Computed values

Compound; Symmetry; System; Theory; Result; experiment
tetragonal Sr2Mn3Bi2O2 (strontium manganese bismuth oxide); No. 139; -; DFT-r2SCAN; formation energy -1.37 eV per atom; -
trigonal AlSiTe3; No. 162; -; vdW-DF3-opt2; net spin moment 0.00 Bohr magnetons per atom; -
FeIrS4; P21/c; -; DFT-r2SCAN; atomic volume 14.3 A^3/atom; -
cubic Ca2Pd6Ge (calcium palladium germanide); No. 225; -; DFT-r2SCAN; "density 8.10 g/cc; signed distance to the hull of all other phases (positive above) 19 meV/atom; cohesive energy (E_coh) 4.31 eV per atom; N(E_F) 0.32 per eV per atom"; -
LiPdH; P4/mmm; -; DFT-PBE; net spin moment 0.00 Bohr magnetons per atom; -
NpGa2; P6/mmm; -; DFT-r2SCAN; "density 9.59 g/cc; signed distance to the hull of all other phases (positive above) -72 meV/atom; cohesive energy (E_coh) 3.89 eV per atom; N(E_F) 0.43 per eV per atom"; -
chalcopyrite AgAlSe2; No. 122; -; DFT-PBE; atomic volume 25.3 A^3/atom; volume = 23.83 Å³/atom (diffraction)
ScOs2B2; Fddd; no spin; DFT-r2SCAN; "density 10.81 g/cc; cohesive energy (E_coh) 6.98 eV per atom; N(E_F) 0.28 per eV per atom"; -
CoOsIr; Ama2; -; DFT-r2SCAN; formation energy 0.08 eV per atom; -
Sr3Mn2O7; I4/mmm; -; r2SCAN+U; formation energy -2.65 eV per atom; -
Mn2TlP2; I4/mmm; -; DFT-r2SCAN; net spin moment 0.00 Bohr magnetons per atom; -
cubic intermetallic Ti2FeBe; No. 225; -; DFT-PBE; "maximum on-site magnetic moment 0.31 μ_B; saturation magnetic polarisation J_s 0.03 T; magnitude of the spin polarisation of the Fermi-level density of states 4 %; energy by which FM order is favored over the best competing order 3.3 meV per magnetic atom"; -
NaVSiO5; Cc; -; DFT-r2SCAN; formation energy -2.63 eV per atom; -
tetragonal intermetallic Ti2CoGa8; No. 123; -; DFT-r2SCAN; "G-modulus 47.2 GPa; modulus of elasticity 125 GPa"; -
trigonal LiThCu2P2 (lithium thorium copper phosphide); No. 164; -; DFT-r2SCAN; formation energy -0.83 eV per atom; -
damiaoite (PtIn2); -; no spin; DFT-r2SCAN; "density 10.74 g/cc; cohesive energy (E_coh) 4.10 eV per atom; N(E_F) 0.37 per eV per atom"; PtIn2 (damiaoite, Fm-3m): density = 10.94 g/cm³ (given as specific gravity)
rhombohedral RbLiCd3S4 (rubidium lithium cadmium sulfide); No. 160; -; DFT-r2SCAN; formation energy -1.03 eV per atom; -
monoclinic InS (indium sulfide); No. 12; -; DFT-PBE; net spin moment 0.00 Bohr magnetons per atom; -
orthorhombic RbPbF3 (rubidium lead fluoride); No. 62; -; DFT-r2SCAN; "density 5.58 g/cc; signed distance to the hull of all other phases (positive above) 24 meV/atom; cohesive energy (E_coh) 3.92 eV per atom"; -
rhombohedral In4Hf3O12 (indium hafnium oxide); No. 146; -; DFT-r2SCAN; calculated minimum vertical gap between the valence and conduction bands 3.33 eV; -
CsKMn2N4; F-43m; -; DFT-r2SCAN; "density 4.43 g/cc; signed distance to the hull of all other phases (positive above) 59 meV/atom; cohesive energy (E_coh) 3.73 eV per atom; N(E_F) 0.44 per eV per atom"; -
cubic Laves phase GdNi2; -; -; DFT-r2SCAN; "maximum on-site magnetic moment 7.13 μ_B; saturation magnetic polarisation J_s 1.80 T; magnitude of the spin polarisation of the Fermi-level density of states 19 %; energy by which FM order is favored over the best competing order 8 meV per magnetic atom"; saturation magnetisation = 1.696 T (MgCu2 type, 0 K)
hexagonal Ba2AuP (barium gold phosphide); No. 194; -; DFT-r2SCAN; net spin moment 0.00 Bohr magnetons per atom; -
cubic Na3N (sodium nitride); No. 221; -; r2SCAN with spin-orbit coupling; signed inversion gap at the r2SCAN level (positive if normal, negative if inverted) -0.40 eV; -